DFT results

monoclinic potassium cyanide (Cc), at 1 GPa
functional: PBEsol
onset of strong absorption (10 per μm): 6.126 eV
reflectance at 589 nm: 5.387 %
refractive index at 589 nm: 1.605
extinction coefficient at 589 nm: 0.000
refractive index at 193 nm: 2.080
extinction coefficient at 193 nm: 0.291
expt.: KCN (cubic, Fm-3m) at ambient pressure: refractive index = 1.41 (at 589 nm)

PdF2-type nickel(II) fluoride (Pa-3)
functional: r²SCAN
calculated band gap: 2.73 eV
expt.: NiF2 (P42/mnm): band gap = 9.0 eV

cubic WNi<sub>3</sub> (Pm-3n)
functional: HSE06
formation energy: 0.05 eV/atom

orthorhombic CuBi (Pmma), +2% biaxial strain in the (001) plane, other dimensions held
functional: rev-vdW-DF2
calculated band gap: 0.00 eV
expt.: unstrained CuBi (NiAs type, P63/mmc): band gap = 0 eV (a metal, no gap)

triclinic C<sub>20</sub>H<sub>14</sub>N<sub>2</sub>O<sub>8</sub> (P-1)
functional: r2SCAN+D3(BJ)
volume: 9.4 Å³/atom
expt.: volume = 9.84 Å³/atom (296 K, diffraction)

monoclinic SnWSe<sub>4</sub> (P2/m)
functional: r2SCAN+rVV10
formation energy: -0.33 eV/atom

orthorhombic Mo<sub>2</sub>WCo<sub>5</sub>Ni<sub>4</sub> (Pmm2)
functional: SevenNet-l3i5 (machine-learned potential)
remark: without LO-TO splitting
highest zone-center phonon: 277 cm-1

tetragonal WAsBi (I4/mmm)
functional: rev-vdW-DF2
formation energy: 0.14 eV/atom

LaRh2O6 (P-31m)
functional: r²SCAN
magnetic moment: 0.33 μB/atom

trigonal Ti<sub>6</sub>In<sub>2</sub>N (P-3m1)
functional: r2SCAN+SOC
remark: doubtful: the average over energy may be far from the value at the Fermi level itself, and can even change the other way
density of states within about 0.2 eV of the Fermi level: 1.080 states/eV per atom

orthorhombic Pd<sub>4</sub>Ag<sub>5</sub> (Immm), on the lattice of Pd4Cu5
functional: HSE06
calculated band gap: 0.00 eV

Zr4Pd5In (P4/mmm), -1% uniaxial strain along [110]
functional: HSE06
calculated band gap: 0.00 eV

Fr2AgCl6 (Fm-3m)
functional: PBEsol
volume: 29.7 Å³/atom

tetragonal CoPd<sub>2</sub>Ni<sub>9</sub> (I4/mmm), I4/mmm order with 56% unlike pairs
functional: EAM (force field)
energy relative to the P4/mmm order: 1.405 meV/atom

tetragonal TaMnPd<sub>6</sub> (P4/mmm)
functional: rVV10
remark: without LO-TO splitting
highest zone-center phonon: 208 cm-1

trigonal VSn<sub>4</sub>Te<sub>10</sub> (P-3m1)
functional: rVV10
density of states within about 0.4 eV of the Fermi level: 0.788 states/eV per atom
spin polarisation near the Fermi level: 20.91 %
largest spin moment on one atom: 1.955 μB

triclinic C<sub>18</sub>H<sub>10</sub>Cl<sub>2</sub> (P-1), at 6 GPa
functional: DD-PBE0
calculated smallest direct gap: 1.857 eV

tetragonal HfZrIr<sub>2</sub>Co<sub>2</sub>In<sub>2</sub> (P-4m2)
functional: r²SCAN
transverse speed of sound in a polycrystal: 2.447 km/s
elastic Debye temperature: 320.6 K

triclinic TiVMn<sub>2</sub>S<sub>8</sub> (P1)
functional: rVV10
formation energy: -0.94 eV/atom

monoclinic LiAgSiSSe<sub>2</sub> (P2<sub>1</sub>)
functional: r²SCAN
calculated band gap: 2.30 eV

FeCoSn4 (I422)
functional: PBEsol+SOC
calculated band gap: 0.00 eV

orthorhombic W<sub>5</sub>Co (Cmmm), -2.25% uniaxial strain along [100]
functional: PBEsol
longest distance from Co to its first shell of neighbours: 2.674 Å
mean transverse strain: 0.750 %

tetragonal SnSiP<sub>2</sub> (I-42d), on the lattice of ZnSiP2
functional: HSE06
calculated band gap: 0.00 eV

monoclinic Nb<sub>2</sub>V<sub>2</sub>Si<sub>3</sub> (C2/m)
functional: HSE06
calculated band gap: 0.00 eV

hexagonal Mg<sub>3</sub>La<sub>3</sub>Pt<sub>2</sub>Ag (P-62m)
functional: SCAN
density of states within about 0.2 eV of the Fermi level: 0.727 states/eV per atom

orthorhombic C<sub>2</sub>N<sub>2</sub>Se<sub>3</sub> (Pnma)
functional: r2SCAN+D3(BJ)
electron effective mass: 0.72 m_e

Sr2LuBiO6 (C2/m)
functional: r²SCAN
remark: doubtful
hole mass (harmonic mean over directions): 1.280 m_e

Ag5SbSe4 (C2/m)
functional: SOGGA
volume: 20.9 Å³/atom

hexagonal Pd<sub>2</sub>Si<sub>3</sub> (P6<sub>3</sub>/mmc)
functional: HSE06
volume: 15.6 Å³/atom

monoclinic Bi<sub>4</sub>GeSe<sub>3</sub> (P2/c)
functional: SevenNet-0 (machine-learned potential)
remark: doubtful: it relaxed to a cell whose proportions differ from the given one's by over 8%
volume: 28.9 Å³/atom

monoclinic Mo<sub>4</sub>N<sub>3</sub> (C2/m)
functional: r²SCAN
bulk modulus: 333 GPa

Ba2UAg2S5 (C2/m)
functional: optB88-vdW+U+SOC
magnetic moment: 0.16 μB/atom